Formula, Space group, Case, experiment, Functional, Result
In4Al3P4As3, Cm, -, -, r2SCAN, theoretical widest gap near the Fermi level 1.285 eV; theoretical gap between filled and empty levels 1.285 eV
BaLa2S4, I-42d, "chlorine atom occupying a sulfur lattice site, 1 of 16 replaced", -, PBEsol, theoretical widest gap near the Fermi level 1.941 eV; theoretical gap between filled and empty levels 0.000 eV
rubidium hexaiodopalladate, Fm-3m, "barium atom occupying a rubidium lattice site, 1 of 8 replaced", -, HSE06, theoretical widest gap near the Fermi level 0.439 eV; theoretical gap between filled and empty levels 0.000 eV
ThNAt, P4/nmm, "germanium atom occupying a nitrogen lattice site, 1 of 8 replaced", -, optB88-vdW, theoretical widest gap near the Fermi level 1.104 eV; theoretical gap between filled and empty levels 0.000 eV
BaNi2As2O8, R-3, -, "ordered moment = 2 μB (for Ni, 4.2 K, neutron diffraction)", r2SCANh, theoretical widest gap near the Fermi level 4.163 eV; theoretical gap between filled and empty levels 4.163 eV; largest spin moment on one atom 1.735 μB
Fr2AsOF5, I4mm, "neutral arsenic vacancy, 36-site supercell", -, v2-sregTM, theoretical widest gap near the Fermi level 2.216 eV; theoretical gap between filled and empty levels 0.000 eV
Hg3Zn3S4Se2, Cm, -, -, HSE06, theoretical widest gap near the Fermi level 1.196 eV; theoretical gap between filled and empty levels 1.196 eV
NaGeSbO5, C2/c, "tin atom occupying a germanium lattice site, 1 of 6 replaced", -, HSE06, theoretical widest gap near the Fermi level 3.939 eV; theoretical gap between filled and empty levels 3.939 eV